First-principles data

Within r²SCAN, MnCo3Ga2 (P-3m1, trigonal) is found to have a DOS near EF (about ±0.4 eV) of 0.644 states/eV per atom, a spin polarisation near the Fermi level of 13.86 % and a maximum atom-resolved spin moment of 3.235 μB.
Within HSE06, Zr3Ta3Al2C4 (P3m1, trigonal) is found to have a DOS near EF (about ±0.4 eV) of 0.265 states/eV per atom.
Within HISS, B4P2AsSb (R3m, rhombohedral) is found to have a calculated lowest direct bandgap of 2.710 eV and an orientationally averaged effective hole mass (harmonic average) of 0.284 mₑ.
Within N12, ordered Zr0.5Hf0.5O2 (I4_1/a, tetragonal) is found to have a G_VRH of 64.15 GPa, an E_Hill of 173.9 GPa, an elastic tensor component C11 of 488.1 GPa, an elastic tensor component C12 of 139.9 GPa, an elastic tensor component C13 of 71.15 GPa and an elastic tensor component C33 of 319.2 GPa.
Mn (R-3m) was studied in GGA-PBEsol, where its volume per atom equals 10 Å³/atom. Experimentally, Mn (I-43m) has a volume of 12.20 Å³/atom (diffraction).
MgZn2Sn5O8 (Pmm2, orthorhombic) was studied in rVV10, where its volume per atom equals 17 Å³/atom.
Within r²SCAN, a (010) slab of MgCuInTe3 (Cm, monoclinic) (4.4 Å film) is found to have a surface energy of 0.3 J m-2.
Within HSE06, Pd2Ni6N (Fm-3m, cubic) is found to have a DOS near EF (about ±0.2 eV) of 0.830 states/eV per atom.